DFT results

Calculations on Si: the Si(001) surface with 3 N and 2 H added, structure 5a1f06 with PBEsol yield a total energy change from the initial state of 0.34 eV.
With r2SCAN+rVV10, we obtain for BaLuInTe4 (space group Pnma) a density of 6.66 g/cc and a cohesive energy (E_coh) of 4.10 eV atom⁻¹.
With DFT-r2SCAN, we obtain for Cu2ScInO4 (space group P2/m) a net magnetization of 0.0 μB/atom.
With DFT-r2SCAN, we obtain for SrPdO2(102) surface (space group P4/mmm) an E_surf of 1.1 J/m².
Calculations on Dy3RuPt2Sn3 (space group P-62m) with DFT-r2SCAN yield a density of 11.59 g/cc, a formation energy with respect to competing phases of -34 meV/atom and a N(EF) of 0.54 per eV per atom.
With r2SCAN+rVV10, we obtain for Th2AuSi3 (space group Imm2) a net magnetization of 0.0 μB/atom.
With PBEsol, we obtain for InAs: the InAs(110) surface with 1 O and 2 S added, structure f931d9 a total energy change from the initial state of 1.07 eV.
Calculations on TlCu3S2(0001) surface (space group P-3m1) with r2SCAN+rVV10 yield an ionization potential (semilocal DFT) of 4.61 eV and an electron affinity χ from a semilocal functional of 3.86 eV.
With DFT-PBEsol, we obtain for Hf2SiAs3 (space group P-4m2) a formation enthalpy of -0.8 eV atom⁻¹.
With DFT-r2SCAN, we obtain for YHfSi(001) surface (space group I4/mmm) an E_surf of 0.9 J/m².
With HSE (33% exact exchange) with PBEsol spin-orbit shift, we obtain for zinc-doped GaSb with a dopant concentration of 10^20.21 cm⁻³, grown at 700 °C and anion share 0.6 an acceptor ionization energy of 0.0106 eV.
With DFT-r2SCAN, we obtain for GaAlSiO5 (space group P-1) (gap: G0W0, wavelength: 589, thickness: 500) a calculated Kane energy EP of the lowest direct interband transition of 0.00 eV.
With DFT-r2SCAN, we obtain for C15 ZrFe2 (space group Fd-3m) a formation enthalpy of -0.2 eV atom⁻¹. In the lab, it shows a formation enthalpy of -75 kJ/mol (298.15 K, value recommended from a review of earlier thermodynamic measurements).
With DFT-PBE, we obtain for AcRh(210) surface (space group Pm-3m) an electron work function of 2.6 eV.
With HSE (33% exact exchange) defect energies in mass action, we obtain for magnesium-doped InP with a dopant concentration of 10^15.5 cm⁻³, grown at 600 °C and anion share 0.7 a log₁₀ of the free-hole density nh in cm⁻³ of 15.50.
With DFT-r2SCAN, we obtain for Ho2NiBi2 (space group P-4m2) a formation enthalpy of -0.9 eV atom⁻¹.
Calculations on Cs3Sc2I2Cl7 (space group C2/c) with DFT-HSE06 yield a calculated bandgap of 4.5 eV.
With DFT-HSE06, we obtain for CaHgO2 (space group R-3m) a calculated direct band gap of 4.25 eV.
Calculations on In2PAs on Al3GaSb4 (ε = −1.35%) with cation-first stacking with DFT-PBEsol yield an absolute value of the barrier strain of 1.35 %.
With DFT-r2SCAN, we obtain for KLaCu2Sb2 (space group P-3m1) a volume of 27 Å3/atom.
Calculations on AcTcGe(001) surface (space group P4/nmm) with r2SCAN+rVV10 yield an electron work function of 2.3 eV.
Calculations on Rh2HfSn (space group Fm-3m) with DFT-r2SCAN yield a net magnetization of 0.0 μB/atom.
With DFT-r2SCAN, we obtain for Ca2LaMg4Ge4 (space group Immm) a formation enthalpy of -0.6 eV atom⁻¹.
Calculations on Pb2HfO6 (space group P2_1/c) with HSE06+D3 yield a net magnetization of 0.0 μB/atom.
Calculations on the (111) surface of Heusler LaAu2In (space group Fm-3m) with DFT-PBE yield an E_surf of 0.8 J/m².
With PBEsol, we obtain for GaN: the GaN(10−10) surface with 2 Cl and 1 H added, structure 031f64 a total energy change from the initial state of 2.22 eV.
Calculations on PbOF (space group P-4m2) with DFT-r2SCAN yield a net magnetization of 0.0 μB/atom.
With HSE (33% exact exchange) defect energies in mass action, we obtain for ZnTe:P,S ([P] = 10^17.5 cm⁻³, [S] = 10^17.5 cm⁻³) grown at 700 °C with anion share 0.5 a log₁₀ of the free-hole density nh in cm⁻³ of 17.42 and a supersaturation of the dopant of -0.393 eV.
Calculations on P on S's site in CsAlS2 (space group C2/c) with r2SCAN+rVV10, against HSE06's band edges yield an EC − ED of 3.88 eV, a dopant acceptor level above the valence band maximum of 2.02 eV and a min(ET − EV, EC − ET) for the deepest defect level of 2.02 eV.
With PBEsol, we obtain for Al2O3: the α-Al2O3(0001) surface with 2 Cl and 2 H added, and 1 O removed, structure 64676c a total energy change from the initial state of -0.26 eV.
With r2SCAN+rVV10, we obtain for Tl3SeBr (space group Cmcm) a density of 7.64 g/cc, a formation energy with respect to competing phases of 104 meV/atom and a cohesive energy (E_coh) of 2.79 eV atom⁻¹.
Calculations on Ba3La3Rh11 (space group P3m1) with DFT-PBE yield a formation enthalpy of -0.4 eV atom⁻¹.